At the WC level, IrCo₂Ga (F4̄3m) shows a D(E) averaged from about 0.4 eV below to about 0.4 eV above EF of 1.062 states/eV per atom, a near-EF spin polarization of -63.61 % and a largest atomic spin magnetic moment of 1.735 μB. According to DFT (PBEsol), Ca replacing Ba in BaSi₂ (P6/mmm) (1 in 12) has a D(E) averaged from about 0.4 eV below to about 0.4 eV above EF of 0.534 states/eV per atom. At the r²SCAN-L level, a neutral Hf monovacancy (3-fold site) in Hf₄C₃Ge (P6₃/mmc) (48-atom cell) shows a D(E) averaged from about 0.4 eV below to about 0.4 eV above EF of 0.202 states/eV per atom. At the r²SCAN+rVV10 level, Al replacing Ge in Ti₄Co₇Ge₆ (Im3̄m) (1 in 12) shows a D(E) averaged from about 0.4 eV below to about 0.4 eV above EF of 0.669 states/eV per atom. At the HSE12s level, a neutral Sn-on-Cu antisite defect in PdCuSn (I4/mmm) (30-atom cell) shows a D(E) averaged from about 0.4 eV below to about 0.4 eV above EF of 0.258 states/eV per atom. At the hybrid DFT (HSE06) level, Y replacing Sc in Sc₂HfN₂ (R3̄m) (1 in 14) shows a D(E) averaged from about 0.4 eV below to about 0.4 eV above EF of 0.418 states/eV per atom. At the DFT (LDA) level, Pb substituting for In in WIr2In (P4/mmm) (1 in 8) shows a D(E) averaged from about 0.4 eV below to about 0.4 eV above EF of 0.487 states/eV per atom. According to hybrid DFT (HSE06), Ta substituting for Y in Y2Pd6P3 (P31m) (1 in 6) has a D(E) averaged from about 0.4 eV below to about 0.4 eV above EF of 0.358 states/eV per atom. At the hybrid DFT (HSE06) level, a neutral Ba monovacancy in Ba₃SrAu₄ (Im3̄m) (32-atom cell) shows a D(E) averaged from about 0.4 eV below to about 0.4 eV above EF of 0.629 states/eV per atom. At the OFR2 level, Y₃PdNiCuAl₃ (P3) shows a D(E) averaged from about 0.4 eV below to about 0.4 eV above EF of 0.698 states/eV per atom. According to DFT (r2SCAN), a neutral Co self-interstitial in Zr₄CoAg (P4/mmm) (24-atom cell) has a D(E) averaged from about 0.4 eV below to about 0.4 eV above EF of 0.674 states/eV per atom, a near-EF spin polarization of 0.37 %, a net μ_spin per cell of 4.338 μB and a largest atomic spin magnetic moment of 1.469 μB. According to DFT (LDA), USb₂ (P4/nmm) has a D(E) averaged from about 0.4 eV below to about 0.4 eV above EF of 2.241 states/eV per atom and a largest atomic spin magnetic moment of 1.717 μB. In experiments on it, the ordered moment is 1.88 μB (for U). According to hybrid DFT (HSE06), a neutral Bi-on-Au antisite defect in PdAuBi₆ (R3̄) (32-atom cell) has a D(E) averaged from about 0.4 eV below to about 0.4 eV above EF of 0.464 states/eV per atom. At the r²SCAN+rVV10 level, a neutral Se self-interstitial in TiMo₃Se₅Te₃ (P1) (24-atom cell) shows a D(E) averaged from about 0.4 eV below to about 0.4 eV above EF of 0.348 states/eV per atom. At the DFT (PBEsol) level, La₆In₂GaGe (F222) shows a D(E) averaged from about 0.4 eV below to about 0.4 eV above EF of 0.870 states/eV per atom and a highest Γ-point phonon frequency of the simulation cell of 163.9 cm^-1. According to BLYP, TaNbAsP (Cm) has a D(E) averaged from about 0.4 eV below to about 0.4 eV above EF of 0.247 states/eV per atom.